Simulation summary

With HSE06+D3, we obtain for N [P63/mmc, no. 194] (at 1.5 GPa) (remark: without LO-TO splitting) a highest phonon wavenumber at q = 0 (without LO–TO splitting) of 2564 cm-1. In experiments on N2 (Pa-3) at ambient pressure, the highest zone-centre phonon is 2328 cm⁻¹ (Raman).

Calculations on the Nb-Ga compound NbGa [P21/m, no. 11] with GGA-PBEsol yield an atomic volume of 16.2 A^3/atom.

Calculations on wurtzite BeTe with GFN1-xTB (tight binding) yield a softest optical mode frequency at q = 0 (negative if unstable) of 87.79 cm-1.

Calculations on Ca3Ag2 [Immm] with PET-OMAD-S (machine-learned potential) yield a formation energy per atom of -0.23 eV/atom.

With GW (G0W0 from HSE06), we obtain for zincblende SeZn (+3% uniaxial strain along [001], other dimensions held) a calculated minimum direct band gap of 2.741 eV. Experimentally, unstrained SeZn (cubic, F-43m) has a band gap of 2.8 eV.

With GGA-PBEsol, we obtain for the barium yttrium fluoride BaYF5 [P4/mmm, no. 123] (-2.25% biaxial strain in the (001) plane, other dimensions held) (remark: without LO-TO splitting) a highest phonon wavenumber at q = 0 (without LO–TO splitting) of 443 cm-1.

With r²SCAN+rVV10, we obtain for FHLa2SeTe [Imm2, no. 44] a formation energy per atom of -2.42 eV/atom.

Calculations on the Ni-Ga compound NiGa [Cmcm, no. 63] (on the lattice of NbGa) with GGA-PBEsol yield a N(E) within ~0.2 eV of E_F of 0.770 states/eV per atom and a mean Fermi velocity ⟨v_F⟩ of 4.690 10⁵ m/s.

Calculations on the Ba-Sr-Zn compound BaSrZn [F-43m, no. 216] with GGA-PBEsol yield an intrinsic resistivity at 300 K of 101.7 micro-ohm cm.

With r²SCAN+D3(BJ), we obtain for the cadmium mercury vanadium oxide CdHgVO4 [Cm, no. 8] a net magnetic moment μ of 0.14 μB/atom.

Calculations on the Ta-W compound Ta3W [Cmcm, no. 63] (on the lattice of V3W) with HSE (remark: doubtful: this method may have relaxed the cell to another structure than the given one) yield a N(E) within ~0.2 eV of E_F of 0.554 states/eV per atom.

Calculations on ZnGa2SnAs4 [I-42m] with PET-MAD-S 1.6 (machine-learned potential) yield a Hill-averaged shear modulus G_H of 36.69 GPa, an E_Hill of 91.44 GPa, a stiffness matrix element C11 of 92.97 GPa, a stiffness matrix element C12 of 42.63 GPa, a stiffness matrix element C13 of 43.83 GPa and a stiffness matrix element C33 of 93.97 GPa.

Calculations on Ba2HfS2Se2 [I4/mmm, no. 139] (-1.2% biaxial strain in the (001) plane) with r²SCAN yield a calculated minimum direct band gap of 0.984 eV.

With SevenNet-0 (machine-learned potential), we obtain for the Zr-Mo-Zn compound ZrMoZn4 [F-43m, no. 216] a Hill-averaged shear modulus G_H of 37.95 GPa, an E_Hill of 103.7 GPa, a stiffness matrix element C11 of 173.4 GPa, a stiffness matrix element C12 of 107.3 GPa, a stiffness matrix element C44 of 41.59 GPa and a Poisson's ratio from the Hill-averaged bulk and shear moduli of 0.366.

Calculations on Co7Cu [Fm-3m] with HSE yield a softest optical mode frequency at q = 0 (negative if unstable) of 108.9 cm-1.

With r²SCAN+SOC, we obtain for BaSrCu2As2 [P-3m1] a calculated band gap E_g of 0.00 eV.

Calculations on FInMoO4 [C2/m, no. 12] (+3% uniaxial strain along [001]) with r²SCAN+rVV10 (remark: doubtful: it relaxed to a cell whose proportions differ from the given one's by over 8%) yield an E_strained − E_unstrained of 0.319 meV per atom and an axial stress under uniaxial loading (tensile positive) of 0.217 GPa.

With DFT-LDA, we obtain for CdHgZn2S4 [I-4] a m_h* (harmonic average over directions) of 0.266 m_0.

Calculations on TaRu2 [P-6m2] with PET-OMAD-S (machine-learned potential) yield a bulk elastic modulus of 261 GPa.

Calculations on the titanium tantalum copper germanide TiTaCu2Ge4 [P4mm, no. 99] with r²SCAN yield an intrinsic resistivity at 300 K of 18.2 micro-ohm cm.

Calculations on the Nb-Pd compound Nb2Pd [I4/mcm, no. 140] (on the lattice of Nb2Ni) with r²SCAN yield an average nearest-neighbor distance ⟨d_NN⟩ of 2.566 Å and a mean distance d_avg of the 10 nearest atoms from the Pd site of 2.610 Å.

Calculations on Ti4TaW3Al2 [P4mm] with GGA-PBEsol yield an atomic volume of 15.9 A^3/atom.

With PET-MAD-S 1.6 (machine-learned potential), we obtain for the Ta-Cu compound TaCu3 [Fm-3m, no. 225] a formation energy per atom of 0.12 eV/atom.

With MS-PBEl, we obtain for the indium gallium antimonide In3GaSb4 [I-42m, no. 121] a calculated band gap E_g of 0.00 eV.